Computed values

crystal; symmetry; functional; remark; result; lab value
cobalt titanium sulfide (Co3TiS5); P-3m1; r2SCAN+rVV10; the magnetic order is undecided; "maximum local moment m_max 2.10 μ_B; saturation magnetisation μ_0M_s 0.05 T; absolute spin polarisation at the Fermi level 47 %; min(E_non-FM) − E_FM -12 meV per magnetic atom"; -
L21 Mn2VSi; -; DFT-r2SCAN; -; "maximum local moment m_max 0.87 μ_B; saturation magnetisation μ_0M_s 0.26 T; absolute spin polarisation at the Fermi level 100 %"; -
nickel indium oxide (NiInO3); P21/c; DFT-HSE06; -; "maximum local moment m_max 1.65 μ_B; saturation magnetisation μ_0M_s 0.23 T; min(E_non-FM) − E_FM 3 meV per magnetic atom"; -
Mg2InO4; P21/m; DFT-r2SCAN; -; "maximum local moment m_max 0.58 μ_B; saturation magnetisation μ_0M_s 0.00 T; min(E_non-FM) − E_FM -13 meV per magnetic atom"; -
Fe3Cu5; C2/m; DFT-r2SCAN; the magnetic order is undecided; "maximum local moment m_max 2.85 μ_B; saturation magnetisation μ_0M_s 1.01 T; absolute spin polarisation at the Fermi level 36 %; min(E_non-FM) − E_FM 0.0 meV per magnetic atom"; -
Ti3Ta3Mn6Ge2Si4; P-62m; DFT-r2SCAN; the magnetic order is undecided; "maximum local moment m_max 3.06 μ_B; saturation magnetisation μ_0M_s 0.00 T; absolute spin polarisation at the Fermi level 0.00 %; min(E_non-FM) − E_FM -3 meV per magnetic atom"; -
intermetallic Ni8Sn; I4/mmm; DFT-PBEsol; -; "maximum local moment m_max 0.40 μ_B; saturation magnetisation μ_0M_s 0.29 T; absolute spin polarisation at the Fermi level 60 %; min(E_non-FM) − E_FM 6 meV per magnetic atom"; -
copper magnesium manganese oxide (Cu3Mg3MnO8); C2/m; r2SCAN+rVV10; -; maximum local moment m_max 2.51 μ_B; -
Mo3Co4Si5; Pmm2; DFT-r2SCAN; -; "maximum local moment m_max 0.93 μ_B; saturation magnetisation μ_0M_s 0.00 T; absolute spin polarisation at the Fermi level 0.00 %; min(E_non-FM) − E_FM -16 meV per magnetic atom"; -
strontium nickel zinc antimonide (Sr3NiZn2Sb4); R-3m; DFT-r2SCAN; the magnetic order is undecided; "maximum local moment m_max 0.10 μ_B; saturation magnetisation μ_0M_s 0.05 T; absolute spin polarisation at the Fermi level 1 %"; -
copper gallium oxide (Cu5GaO4); P-1; DFT-r2SCAN; the magnetic order is undecided; "maximum local moment m_max 0.60 μ_B; saturation magnetisation μ_0M_s 0.00 T; absolute spin polarisation at the Fermi level 0.00 %; min(E_non-FM) − E_FM -23 meV per magnetic atom"; -
intermetallic SrNiAg; P21/m; DFT-r2SCAN; the magnetic order is undecided; "maximum local moment m_max 0.76 μ_B; saturation magnetisation μ_0M_s 0.10 T; absolute spin polarisation at the Fermi level 21 %; min(E_non-FM) − E_FM 0.0 meV per magnetic atom"; -
copper palladium oxide (CuPdO2); Pmmm; DFT-r2SCAN; -; "maximum local moment m_max 0.51 μ_B; saturation magnetisation μ_0M_s 0.00 T; absolute spin polarisation at the Fermi level 0.00 %; min(E_non-FM) − E_FM -31.6 meV per magnetic atom"; -
erbium iron hydride (Er2Fe17H); R-3m; DFT-r2SCAN; 4f moments left out; "maximum local moment m_max 2.90 μ_B; saturation magnetisation μ_0M_s 1.95 T; absolute spin polarisation at the Fermi level 49 %; min(E_non-FM) − E_FM 142 meV per magnetic atom"; -
Cu3Te4Cl4; Cmce; r2SCAN+rVV10; -; "maximum local moment m_max 0.48 μ_B; saturation magnetisation μ_0M_s 0.00 T; min(E_non-FM) − E_FM -7 meV per magnetic atom"; -
intermetallic Mn2Pd; Cmcm; DFT-r2SCAN; -; "maximum local moment m_max 4.00 μ_B; saturation magnetisation μ_0M_s 0.00 T; absolute spin polarisation at the Fermi level 0.00 %; min(E_non-FM) − E_FM -247 meV per magnetic atom"; -
cesium cobalt bromide (Cs2CoBr4); Pnma; r2SCAN+rVV10; -; "maximum local moment m_max 2.48 μ_B; saturation magnetisation μ_0M_s 0.00 T; min(E_non-FM) − E_FM -3 meV per magnetic atom"; -
intermetallic HfFeCu2; P1; DFT-r2SCAN; the magnetic order is undecided; "maximum local moment m_max 2.42 μ_B; absolute spin polarisation at the Fermi level 5 %"; -
MnRu3Si6; P-4c2; DFT-r2SCAN; -; "maximum local moment m_max 1.75 μ_B; saturation magnetisation μ_0M_s 0.00 T; min(E_non-FM) − E_FM -23 meV per magnetic atom"; -
L10 iron palladium; -; OFR2; -; "maximum local moment m_max 3.04 μ_B; saturation magnetisation μ_0M_s 1.44 T; absolute spin polarisation at the Fermi level 57 %; min(E_non-FM) − E_FM 76 meV per magnetic atom"; "ordered moment 3.01 μB (for Fe, extrapolated from room temperature to 0 K, by neutron diffraction); FePd (L1_0, P4/mmm): saturation magnetisation 1.382 T (298 K)"
intermetallic Zr2AuIn2; P-4m2; DFT-r2SCAN; the magnetic order is undecided; "maximum local moment m_max 0.17 μ_B; saturation magnetisation μ_0M_s 0.02 T; absolute spin polarisation at the Fermi level 17 %; min(E_non-FM) − E_FM 0.0 meV per magnetic atom"; -
copper titanium oxide (CuTiO2); Pmm2; r2SCAN+U; -; "maximum local moment m_max 0.51 μ_B; saturation magnetisation μ_0M_s 0.00 T; absolute spin polarisation at the Fermi level 0.00 %; min(E_non-FM) − E_FM -68 meV per magnetic atom"; -
NiSn2O5; Pmn21; r2SCAN+U+rVV10; -; "maximum local moment m_max 1.65 μ_B; saturation magnetisation μ_0M_s 0.00 T; min(E_non-FM) − E_FM -42 meV per magnetic atom"; -
bismuth iron oxide (Bi2Fe4O9); R-3c; DFT-r2SCAN; -; "maximum local moment m_max 3.83 μ_B; saturation magnetisation μ_0M_s 0.00 T; min(E_non-FM) − E_FM -270.3 meV per magnetic atom"; Bi2Fe4O9 (Pbam): ordered moment 3.73 μB (single crystal, for Fe, 15 K, single-crystal neutron diffraction)
strontium copper tungsten oxide (Sr3Cu2WO9); P-3m1; r2SCAN+U; -; "maximum local moment m_max 0.83 μ_B; saturation magnetisation μ_0M_s 0.00 T; min(E_non-FM) − E_FM -207 meV per magnetic atom"; -
intermetallic LiLa2In3; Fmmm; DFT-r2SCAN; -; "maximum local moment m_max 0.14 μ_B; saturation magnetisation μ_0M_s 0.04 T; absolute spin polarisation at the Fermi level 13 %; min(E_non-FM) − E_FM 11 meV per magnetic atom"; -
erbium nickel scandium oxide (ErNi2ScO5); P2/c; DFT-HSE06; 4f moments left out; "maximum local moment m_max 1.70 μ_B; saturation magnetisation μ_0M_s 0.00 T; min(E_non-FM) − E_FM -49 meV per magnetic atom"; -
intermetallic TiTaCr; Cmcm; DFT-r2SCAN; -; "maximum local moment m_max 2.01 μ_B; saturation magnetisation μ_0M_s 0.00 T; absolute spin polarisation at the Fermi level 0.00 %; min(E_non-FM) − E_FM -100 meV per magnetic atom"; -
barium ruthenium oxide (Ba2Ru3O8); C2/m; DFT-r2SCAN; -; "maximum local moment m_max 1.01 μ_B; saturation magnetisation μ_0M_s 0.00 T"; -
NdMnAsO; P4/nmm; DFT-r2SCAN; 4f moments left out; "maximum local moment m_max 3.87 μ_B; saturation magnetisation μ_0M_s 0.00 T"; ordered moment 3.6 μB (tetragonal ZrCuSiAs type, powder, for Mn, neutron diffraction)
nickel cobalt oxide (Ni2CoO3); P63/mmc; r2SCAN+U; -; "maximum local moment m_max 2.58 μ_B; saturation magnetisation μ_0M_s 0.00 T; min(E_non-FM) − E_FM -86 meV per magnetic atom"; -
LiFe(O2)2; P42/n; DFT-HSE06; -; "maximum local moment m_max 3.69 μ_B; saturation magnetisation μ_0M_s 0.00 T; min(E_non-FM) − E_FM -77 meV per magnetic atom"; -